Simulation summary

| Compound | Symmetry | Case | Functional | Remark | Highest Γ-point phonon frequency [1/cm] | experimental value |
|---|---|---|---|---|---|---|
| RbKO | F-43m | - | GGA-PBEsol | without LO-TO splitting | 189 | - |
| wurtzite InSb | P63mc | +1.5% uniaxial strain along [0001], other dimensions held | PET-OMat-S (machine-learned potential) | without LO-TO splitting | 160 | unstrained InSb (zincblende, F-43m): highest zone-centre phonon 179.6 cm⁻¹ (300 K, polarized micro-Raman) |
| CsAuAlF₆ | C2, monoclinic | - | GGA-PBEsol | without LO-TO splitting | 632 | - |
| ordered Zn₀.₄Cd₀.₆S₀.₂Se₀.₈ | Imm2, orthorhombic | +1.5% (001) biaxial strain | vdW-DF2 | without LO-TO splitting | 255 | - |